DFT results

Compound & Symmetry & Case & experimental value & Method & Remark & Volume [A^3/atom] \\
\hline
zircon-type yttrium orthovanadate & - & +1.5% uniaxial strain along [110] & unstrained YVO4 (I41/amd): volume = 13.28 Å³/atom (diffraction) & MACE-MPA-0 (machine-learned potential) & - & 14.0 \\
Pb2ScTaO6 & P4/mmm & at 8 GPa & - & LAK & - & 13.2 \\
Hf-Ti-Ga compound Hf$_3$Ti$_2$Ga$_3$ & P6$_3$/mcm, #193 & +1.6% biaxial strain in the (0001) plane & - & PET-OMat-S (machine-learned potential) & - & 18.7 \\
CuCrO$_2$ (cuprous chromite) & C2/m, #12 & - & CuCrO2 (R-3m): volume = 10.91 Å³/atom (diffraction) & r2SCAN & - & 10.8 \\
BaSrZr$_2$O$_6$ (barium strontium zirconium oxide) & P4/mmm, #123 & - & - & PBEsol & - & 14.3 \\
MgSc$_2$SiO$_6$ & P$\bar{6}$m2, #187 & at 3 GPa & - & PET-MAD-S 1.6 (machine-learned potential) & - & 10.5 \\
HfW2VN2 & P4mm & at 8 GPa & - & PET-OMat-S (machine-learned potential) & - & 11.9 \\
ordered In$_{0.5}$Al$_{0.5}$N & C2/m, #12 & - & - & PBEsol & - & 10.6 \\
Zn$_2$VAsO$_7$ & C2/m, #12 & C2/m order with 0% unlike pairs & - & PBE+U & - & 12.5 \\
TaVN$_2$ (tantalum vanadium nitride) & P$\bar{6}$, #174 & -1.5% uniaxial strain along [1-100] & - & SevenNet-0 (machine-learned potential) & - & 10.6 \\
rhombohedral BiAlO3 & R3c & - & - & PBEsol & - & 11.0 \\
Pb$_2$SrIrO$_6$ (lead strontium iridium oxide) & Fm$\bar{3}$m, #225 & - & - & LDA & - & 14.5 \\
Li-Ag-Sn compound Li$_3$Ag$_3$Sn$_2$ & R3m, #160 & - & - & PBE & - & 18.3 \\
CaF2-type PtGa$_2$ & - & - & volume = 17.21 Å³/atom (diffraction) & PBE & - & 18.1 \\
NbMo$_3$S$_8$ (niobium molybdenum sulfide) & P$\bar{6}$m2, #187 & -1.5% uniaxial strain along [0001] & - & GFN1-xTB (tight binding) & doubtful: it relaxed to a cell whose proportions differ from the given one's by over 8% & 17.2 \\
Ga6AlP2As5 & R3m & +1% uniaxial strain along [0001] & - & r2SCAN & - & 22.2 \\
hexagonal Mg2Ni & P6222 & at 20 GPa & Mg2Ni (P6222) at ambient pressure: volume = 17.25 Å³/atom (diffraction) & EAM (force field) & doubtful: it relaxed to a cell whose proportions differ from the given one's by over 8% & 15.9 \\
InTiF$_4$ (indium titanium fluoride) & P$\bar{4}$3m, #215 & - & - & PBE & - & 23.4 \\
Ge$_2$HfN$_4$ & Pm, #6 & - & - & PBEsol & - & 13.7 \\
BaCuZrO$_4$ (barium copper zirconium oxide) & I4mm, #107 & at 8 GPa & - & MACE-MPA-0 (machine-learned potential) & - & 13.3 \\
Al-Ir compound Al$_3$Ir & P6$_3$/mmc, #194 & - & - & PBE & - & 14.6 \\
rock-salt yttrium mononitride & - & -0.8% biaxial strain in the (001) plane & unstrained YN (Fm-3m): volume = 14.65 Å³/atom (diffraction) & PET-OMat-S (machine-learned potential) & - & 14.6 \\
wurtzite boron phosphide & - & - & BP (F-43m): volume = 11.68 Å³/atom (diffraction) & PET-MAD-S 1.6 (machine-learned potential) & - & 11.7 \\
ordered CdS$_{0.5}$Se$_{0.5}$ & P3m1, #156 & +1% uniaxial strain along [0001] & - & LDA & - & 25.7 \\
A15-type V$_3$Ge & - & -3% biaxial strain in the (001) plane & unstrained V3Ge (Pm-3n): volume = 13.61 Å³/atom (diffraction) & PET-OMat-S (machine-learned potential) & - & 13.1 \\
GeWO$_5$ & Pmma, #51 & +0.5% uniaxial strain along [100] & - & MACE-MPA-0 (machine-learned potential) & - & 11.4 \\
oP10-iron tetraboride & - & -3% biaxial strain in the (010) plane & unstrained FeB4 (Pnnm): volume = 7.28 Å³/atom (diffraction) & PET-OMAD-S (machine-learned potential) & - & 6.7 \\
CsAgF$_2$ (cesium silver fluoride) & R$\bar{3}$m, #166 & - & - & revPBE & - & 21.5 \\
B$_2$NP & Amm2, #38 & at 3 GPa & - & GFN1-xTB (tight binding) & - & 11.1 \\
ordered AlSe$_{0.5}$S$_{0.5}$ & P3m1, #156 & +4.5% biaxial strain in the (0001) plane & - & r2SCAN+D3(BJ) & - & 24.7 \\
LaTaO$_4$ (lanthanum tantalate) & P$\bar{4}$m2, #115 & - & LaTaO4 (Cmc21): volume = 13.70 Å³/atom (diffraction) & MACE-MPA-0 (machine-learned potential) & - & 12.6 \\
CdSnSeTe & R3m & - & - & PBE & - & 28.2 \\